Simulation summary

Cs4CdZnGe2 (space group C2/m), +1.5% biaxial strain in the (001) plane by r²SCAN → hole mass (harmonic mean over directions) 0.702 m_e, energy relative to the unstrained cell 1.189 meV/atom, mean in-plane stress, positive in tension 0.335 GPa
K2MgCoH6 (space group P-3m1), at 10 GPa by HSE → calculated band gap 0.0 eV
C9H5N (space group P-1), -1.5% biaxial strain in the (010) plane by r²SCAN+D3(BJ) → energy relative to the unstrained cell 0.980 meV/atom, mean in-plane stress, positive in tension -1.023 GPa
TiCo7 (space group P-6m2) by r²SCAN (remark: doubtful) → density of states within about 0.2 eV of the Fermi level 0.893 states/eV per atom, spin polarisation near the Fermi level -69.71 %, largest spin moment on one atom 1.883 μB
MoSn3Te8 (space group P3m1) by rev-vdW-DF2 → spin polarisation near the Fermi level 9.79 %
Au3Ag4Si (space group P4/mmm), at 9 GPa by vdW-DF-cx → density of states within about 0.2 eV of the Fermi level 0.275 states/eV per atom
InMnI3 (space group C2/m) by GGA-PBEsol → net moment 1.0 μB per atom
Zr4VC3N2 (space group R-3m) by PET-OMAD-S (machine-learned potential) (remark: without LO-TO splitting) → top optical phonon 660 cm⁻¹
Cr3Se4 (space group R-3) by GGA-PBEsol → energy of formation -0.5 eV per atom
TaVZr2Se8 (space group P-1) by HSE (remark: doubtful: it includes the strain energy of another functional's geometry) → energy of formation -1.2 eV per atom
MoB (space group I41/amd), -4.5% uniaxial strain along [001] by mBEEF → volume 10 Å³ per atom [measured: unstrained MoB (I41/amd): volume 10.23 Å³/atom (diffraction)]
Co4Ge (space group C2/c) by PET-OMat-S (machine-learned potential) → volume 11 Å³ per atom
β-GaSe (space group P63/mmc), +1% uniaxial strain along [11-20] by rev-vdW-DF2 → calculated band gap 0.6 eV [measured: unstrained GaSe (P63/mmc): band gap 2.0 eV]
Pt2Ni2AgRu3 (space group P1) by SG4 → calculated band gap 0.0 eV
La4PdPS2 (space group P2/m) by PET-OMat-S (machine-learned potential) → volume 27 Å³ per atom
Rb4NaH5 (space group R-3m) by r²SCAN → volume 24 Å³ per atom
Ag5Sn (space group R32) by r²SCAN → density 9.980 g/cm³, lattice constant a 5.119 Å, lattice constant c 14.47 Å, mean distance from the Ag site to its 12 nearest neighbours 2.955 Å
TeAs2 (space group P-3m1) by r²SCAN+D3(BJ) → lattice constant a 3.917 Å, lattice constant c 16.72 Å, density 6.220 g/cm³, mean distance to the nearest neighbour 2.712 Å, shortest distance from Te to its first shell of neighbours 2.789 Å, longest distance from Te to its first shell of neighbours 2.953 Å
rhombohedral KNbO3, -3% biaxial strain in the (11-20) plane by GGA-PBEsol → hole mass (harmonic mean over directions) 1.473 m_e, energy relative to the unstrained cell 21.17 meV/atom, mean in-plane stress, positive in tension -9.880 GPa
Na6H4ClF (space group C2/m) by GGA-PBEsol (remark: without LO-TO splitting) → top optical phonon 849 cm⁻¹
B7N2P5 (space group I-4m2) by AM05 → mean electron mass 0.31 electron masses
VSn2TaTe7Se (space group Pm), at 4 GPa by vdW-DF2 → volume 31 Å³ per atom
Sn4Se3Te, atomically thin sheet, +1.5% biaxial strain in its plane by GGA-PBEsol → energy relative to the unstrained cell 3.961 meV/atom, mean in-plane stress, positive in tension 0.885 N/m
InAlO3 (space group R3c), -2% biaxial strain in the (10-10) plane by HSE → calculated smallest direct gap 4.167 eV
Rb2KNaCu2P2 (space group Pm) by PET-OMat-S (machine-learned potential) (remark: without LO-TO splitting) → top optical phonon 338 cm⁻¹
Pu4SeS3 (space group Pm-3m), +0.8% biaxial strain in the (001) plane by r²SCAN → calculated band gap 0.0 eV
WAu3 (space group Pmmn), +1.5% uniaxial strain along [010], other dimensions held by LAK → density of states within about 0.2 eV of the Fermi level 1.016 states/eV per atom
TiGaF6 (space group R-3) by GGA-PBEsol → lowest optical phonon at the zone centre (negative if imaginary) 97.65 cm⁻¹
CrZn3 (space group I4/mmm), spins ferromagnetic by HSE → net moment 0.9 μB per atom
Co4NiCu (space group P3m1) by PBEsol+DMFT → largest lasting moment of a d shell in the paramagnet 0.996 μB, largest instantaneous moment of a d shell 1.652 μB, mass enhancement of the quasiparticles 2.375
CO2 (space group C2221) by HSE (remark: doubtful) → hole mass (harmonic mean over directions) 2.163 m_e
Cr3Rh13 (space group Amm2), at 4 GPa by GGA-PBEsol → density of states within about 0.4 eV of the Fermi level 1.156 states/eV per atom, spin polarisation near the Fermi level 7.41 %